We ran r²SCAN on T′-La2PdO4 (face: (1 0 1), rich: La) and found that its surface energy of the most stable (101) termination in the La-rich limit is 0.60 J m-2.

When spinel CdSc2Se4 is calculated with derived from a search for surface states (r2SCAN+rVV10), the surface band gap as a percentage of the bulk gap at the semi-local level is 77 %.

We ran r2SCANh on Zr3Mo8SiO32 in P1 (no spin) and found that its formation energy is -2.40 eV atom⁻¹.

When Na2GeTeO6 in P-31c is calculated with r²SCAN, the mean atomic volume is 12.0 A^3/atom. As measured, it has a volume of 11.96 Å³/atom (diffraction).

When Cd2Ge2SbAs3(111) surface in C2 is calculated with r2SCAN+rVV10, the specific surface energy is 0.64 J m-2.

We ran r2SCAN+rVV10 on BaSm2Se4 in Pnma and found that its bulk modulus B is 50 GPa.

When ZnInPS in R3m is calculated with B3LYP, the calculated bandgap energy is 1.79 eV.

We ran r²SCAN on beta-Sr2SiO4 in P21/c and found that its ε_elec from r2SCAN is 3.07.

We ran r²SCAN on Cu4In in I4/m and found that its mass density is 9.17 g cm⁻³, its E_compound − E_competing phases is 40 meV per atom, its cohesive energy (E_coh) is 3.58 eV atom⁻¹ and its D(EF) is 0.29 per eV per atom.

When Sc5Ir4Si10(110) surface in P4/mbm is calculated with BEEF-vdW, on RPBE's structures, the BEEF-vdW hydrogen adsorption energy E_ads is -0.47 eV, the CO adsorption energy (BEEF-vdW) is -1.46 eV and the ΔE_H* − ΔE_CO* (BEEF-vdW) is 1.00 eV.

We ran HSE06 with spin-orbit coupling where it matters, averaged at 300 K, over all directions on Cd4Te3S in P-43m and found that its average hole effective mass (HSE06) is 0.60 m_e.

When YInSe3 in R3m is calculated with r2SCAN+rVV10, the calculated minimum direct band gap is 1.07 eV.

When Sr2InTaO6 in P21/c is calculated with r2SCAN (on a learned potential's structures, which DFT didn't relax again where its forces were small, with any size correction from that potential's own relaxations) (remark: here with no correction for the supercell's size), the activation barrier for oxygen vacancy migration in three dimensions is 0.98 eV.

When Ca3Al2O6 in I4/mmm (ion: O, by: vacancy, directions: 3) is calculated with a learned potential (on structures that it relaxed and DFT didn't), the ML-potential V_O diffusion barrier E_mig for transport in all three directions is 3.59 eV.

We ran HSE06, as a correction to r2SCAN+rVV10 on PbMgCdO4(001) surface in P4122 and found that its ionization energy (HSE06) is 6.84 eV and its EA (HSE06, most stable surface) is 4.72 eV.

We ran r²SCAN on C11b niobium disilicide(102) surface and found that its E_vac − EF is 4.57 eV. In the lab, NbSi2 (P6222) shows a work function of 4.2 eV.

When nickel oxide in Fm-3m is calculated with r2SCAN+U, the OER overpotential is 0.75 V, the ΔG_O* − ΔG_OH* is 1.98 eV, the ΔG(*OH) is 1.96 eV and the distance of the descriptor ΔG(*O) − ΔG(*OH) from 1.6 eV is 0.38 eV.

When Ba4Zr3TiO12 in Im-3m is calculated with r²SCAN, the bulk modulus B is 167 GPa.

When Hf2Al3C4 in P63/mmc is calculated with r²SCAN, the formation energy is -0.63 eV atom⁻¹.

We ran r²SCAN on ScZrN2 in R-3m and found that its G-modulus is 174 GPa and its Young's modulus of elasticity is 419 GPa.

We ran r²SCAN on Zr2CoAs in P21/m and found that its calculated bandgap energy is 0.00 eV.

When LiCaAs in Pnma is calculated with r²SCAN, the formation energy is -1.23 eV atom⁻¹.

We ran r²SCAN on AgZn2AlO4 in I-42m and found that its mass density is 5.65 g cm⁻³, its E_compound − E_competing phases is 91 meV per atom and its cohesive energy (E_coh) is 4.41 eV atom⁻¹.

We ran r²SCAN on Li2Mg7 in Fmmm (no spin) and found that its mean atomic volume is 21.4 A^3/atom.